Computed values

r²SCAN+rVV10 predicts that Ba2SiAs4 (space group I-42d) has a total magnetic moment per atom of 0.00 Bohr magnetons per atom. DFT (r2SCAN) predicts that Ba5CAs2 (space group P1) has a largest site-resolved magnetic moment of 0.06 μB, a net magnetization of 0.00 T and an E(lowest non-FM order) − E(FM) of 72 meV per magnetic atom. G0W0 with spin-orbit coupling gives ordered TlSbTe0.25S1.75 (space group P1) a computed E_gap of 0.90 eV. DFT (r2SCAN) predicts that YbCuO2 (space group P4/mmm) (along: 0 0 1) has an ideal tensile strength along the c axis of 37.4 GPa and a critical strain at the ideal tensile strength of 44 %. DFT (r2SCAN) gives thorium monosilicide (ThSi) (space group Cmcm) an E_f of -0.70 eV per atom. As measured, ThSi (Pnma) has a formation enthalpy of -126 kJ/mol (298 K). r²SCAN+rVV10 predicts that FeS (space group P42/mnm) has an E_f of -0.49 eV per atom. Experimentally, FeS (α, iron-rich pyrrhotite) has a formation enthalpy of -100 kJ/mol. DFT (r2SCAN) predicts that TaVI6 (space group Fdd2) (remark: the magnetic order is undecided) has a largest site-resolved magnetic moment of 2.54 μB, a net magnetization of 0.07 T and an E(lowest non-FM order) − E(FM) of 1 meV per magnetic atom. DD-RSH-CAM with spin-orbit coupling predicts that bismuthyl fluoride (BiOF) (space group P213) has a computed E_gap of 4.57 eV. In the lab, BiOF (P4/nmm) shows a band gap of 3.4 eV. DFT (r2SCAN) predicts that the (112) surface of Cr2Mn2Ir3Pt (space group P-4m2) has a surface energy γ of 2.18 J m⁻². r²SCAN+rVV10 gives Pt3SrSe4(211) (space group Pm-3n) a WF of 4.84 eV. DFT (r2SCAN) gives ZrSc4N2 (space group R3m) an average volume per atom of 16.8 Å³/atom. r²SCAN+rVV10 gives YLaSiS5 (space group Pmc21) a computed E_gap of 0.19 eV. DFT (r²SCAN) gives rock-salt cobaltous oxide (space group Fm-3m) (start: r²SCAN) an energy gap Eg of the r²SCAN calculation used as input to G₀W₀ of 0.88 eV. r²SCAN+rVV10 predicts that Hf3Te5 (space group C2/c) has an E_f of -0.94 eV per atom. r²SCAN+U predicts that Ba2BiCoO5 (space group Pbcm) has an average volume per atom of 16.3 Å³/atom. r²SCAN+rVV10 gives ordered FrNdMg0.5Cd0.5Po3 (space group P3m1) an average volume per atom of 42.1 Å³/atom. DFT (r2SCAN) gives CrGe4 (space group P-3m1) a density of 5.45 g/cc, an E_hull (compound itself excluded from the hull) of 39 meV/atom, an E_coh of 3.77 eV per atom and a density of states at the Fermi energy of 0.05 per eV per atom. DFT (r2SCAN) predicts that a (021) slab of iron orthotantalate (FeTaO4) (space group Cm) has a surface energy γ of 0.82 J m⁻². DFT (r2SCAN) predicts that the (311) surface of Rb2HgSn (space group Cmcm) (remark: perhaps lowered by a distortion) has a surface energy γ of 0.33 J m⁻². DFT (r2SCAN) predicts that Ag2OF2 (space group I-4m2) has a largest site-resolved magnetic moment of 0.27 μB, a net magnetization of 0.00 T and an E(lowest non-FM order) − E(FM) of -8 meV per magnetic atom. hybrid DFT (HSE06) gives elpasolite EuKCs2F6 a computed Eg^dir of 5.35 eV. DFT (r2SCAN) gives anhydrite (anhydrous calcium sulfate) (space group Cmcm) an average volume per atom of 12.7 Å³/atom. In experiments on it, the volume is 12.76 Å³/atom (diffraction). hybrid DFT (HSE06) gives Cr8CoCd3S16 (space group P63mc) a computed E_gap of 1.90 eV. derived from r²SCAN and from the RPA on formation and cohesion (on r²SCAN's orbitals) predicts that nitratine (nitrate of soda) has an abs(ΔEf(RPA) − ΔEf(DFT)) of 0.07 eV per atom.